Computed values

When BaSnO3 (Pm-3m) is measured, the bulk modulus is 146 GPa (cubic, ceramic).
Task: estimate the vdW-DF2 result for cubic BaSnO$_{3}$ in Pm-3m, No. 221.
Answer: bulk modulus 117 GPa

Task: estimate the BLYP result for Na$_{2}$SO$_{3}$ in P-3, No. 147.
Answer: calculated band gap 4.86 eV

Experiment gives MoC (P63/mmc) a = 2.932, c = 10.97 Å (γ', TiAs type, 298 K).
Task: estimate the DFT (LDA) result for γ'-MoC in P6$_{3}$/mmc, No. 194.
Answer: lattice constant a 2.963 Å and lattice constant c 10.618 Å

As measured, PdTe2 (P-3m1) has a volume of 23.90 Å³/atom (113 K, diffraction).
Task: estimate the DFT-PBEsol result for 1T-PdTe$_{2}$.
Answer: volume 23.9 Å³/atom

Task: estimate the B3LYP result for Hf$_{2}$InC MAX phase.
Answer: formation energy -0.74 eV/atom

Measurements on Cd2SnO4 (Pbam) find a volume of 12.51 Å³/atom (diffraction).
Task: estimate the r2SCAN+D3 result for Cd2SnO4 in Pbam.
Answer: volume 12.6 Å³/atom

Task: estimate the r2SCAN0 result for Li$_{2}$TiGeO$_{5}$ in P4/nmm, No. 129.
Answer: volume 10.5 Å³/atom

Q: What does optB88-vdW give for GdRh$_{2}$Si$_{2}$ in I4/mmm, No. 139 (remark: in its own antiferromagnetic order)?
A: The magnetic moment is 0.00 μB/atom.

Q: What does PBE0 give for Li$_{2}$PbGeS$_{4}$ in I-42m, No. 121?
A: The volume is 20.8 Å³/atom.

Q: What does PBE0 give for Ba$_{2}$B$_{6}$O$_{9}$(OH)$_{4}$ in P2$_{1}$, No. 4 (r2SCAN-optimized structure)?
A: The calculated least direct gap is 7.99 eV.

Q: What does DFT-PBE give for CuHg(SeO$_{3}$)$_{2}$ in P2$_{1}$/c, No. 14 (remark: it relaxed far from the starting structure)?
A: The formation energy is -0.65 eV/atom.

Task: estimate the G0W0@HSE06 result for CsSnI$_{3}$ in Pnma, No. 62 (at the r2SCAN+rVV10 geometry) (remark: it relaxed far from the starting structure).
Answer: calculated band gap 1.62 eV

Q: What does vdW-DF-cx give for α-MnMoO$_{4}$?
A: The spin moment of Mn is 3.90 μB.

Task: estimate the r2SCAN0 result for pyrite-type MnS$_{2}$.
Answer: isotropic shear modulus 39.0 GPa, isotropic Young's modulus 98.7 GPa, isotropic Poisson's ratio 0.266, elastic constant C11 125 GPa, elastic constant C12 42.8 GPa and elastic constant C13 42.8 GPa

Experiment gives VCl3 (R-3) a = 6.02, c = 17.38 Å (DO5).
Q: What does rVV10 give for VCl$_{3}$ in R-3, No. 148?
A: The lattice constant a is 5.998 Å and the lattice constant c is 17.149 Å.

Task: estimate the PBE0 result for skutterudite IrSb$_{3}$ (r2SCAN-optimized structure).
Answer: calculated least direct gap 1.25 eV

Task: estimate the PBE0 result for CaMg$_{2}$Bi$_{2}$ in P-3m1, No. 164.
Answer: formation energy -0.70 eV/atom

In experiments on AgI (P63mc), the bulk modulus is 24 GPa (β).
Task: estimate the DFT-PBEsol result for beta-AgI in P63mc.
Answer: bulk modulus 34 GPa

Q: What does r2SCANh give for cubic SrF2 in Fm-3m (on the r2SCAN structure)?
A: The calculated least direct gap is 8.71 eV.

In the lab, KBr (Fm-3m) shows a bulk modulus of 14.8 GPa.
Q: What does PET-OMAD, Reuss's bound at 300 K, on a structure that the potential relaxed and DFT didn't give for rock-salt KBr?
A: The bulk modulus is 12 GPa.

Q: What does rev-vdW-DF2 give for NiSO$_{4}$·H$_{2}$O in C2/c, No. 15?
A: The isotropic shear modulus is 33.4 GPa, the isotropic Young's modulus is 86.4 GPa, the isotropic Poisson's ratio is 0.293, the elastic constant C11 is 170 GPa, the elastic constant C12 is 70.1 GPa and the elastic constant C13 is 42.2 GPa.

Q: What does revPBE+D3 give for rock-salt TiN (remark: without LO-TO splitting)?
A: The highest zone-center phonon is 556 cm-1.

In experiments on AgAlTe2 (I-42d), the band gap is 2.27 eV (300 K, room-temperature measurement quoted from Tell et al.).
Q: What does B3LYP give for chalcopyrite AgAlTe$_{2}$ (at the r2SCAN+rVV10 geometry)?
A: The calculated least direct gap is 2.40 eV.

In the lab, MnF2 (P42/mnm) shows a cohesive energy of 294 kcal/mol (total bonding energy per mole of formula units).
Q: What does r2SCAN+rVV10 give for rutile MnF2 in P42/mnm?
A: The cohesive energy is 4.65 eV per atom.

Measurements on CuTe (Pmmn) find a formation enthalpy of -23.19 kJ/mol (powder, 298 K, high-speed emf).
Q: What does r2SCAN, corrected for spin-orbit coupling give for orthorhombic CuTe?
A: The formation energy is -0.07 eV/atom.

When SbI3 (R-3) is measured, the band gap is 2.2 eV.
Q: What does MS2 give for rhombohedral SbI3 in R-3?
A: The calculated band gap is 2.28 eV.

Measurements on Gd (P63/mmc) find a volume of 33.05 Å³/atom (106 K, diffraction).
Q: What does HSE06+D3 give for hcp Gd in P63/mmc?
A: The volume is 31.8 Å³/atom.

In experiments on Zn3As2 (P42/nmc), the formation enthalpy is -136 kJ/mol.
Q: What does rVV10 give for Zn3As2 in P42/nmc?
A: The formation energy is -0.12 eV/atom.

Experiment gives Ti (P63/mmc) a bulk modulus of 107.3 GPa (300 K).
Task: estimate the HSE06+D3 result for α-Ti.
Answer: bulk modulus 140 GPa

Task: estimate the rev-vdW-DF2 result for CdI2-type ZrSe$_{2}$ (remark: without LO-TO splitting).
Answer: highest zone-center phonon 243 cm-1

Task: estimate the MS2 result for ZrSnS3 in Pnma.
Answer: formation energy -1.23 eV/atom

When NiSO4 (Cmcm) is measured, a = 5.155, b = 7.842, c = 6.338 Å (diffraction, on the paper's own axes).
Q: What does BEEF-vdW give for NiSO$_{4}$ in Cmcm, No. 63?
A: The lattice constant a is 5.233 Å, the lattice constant b is 7.983 Å and the lattice constant c is 6.479 Å.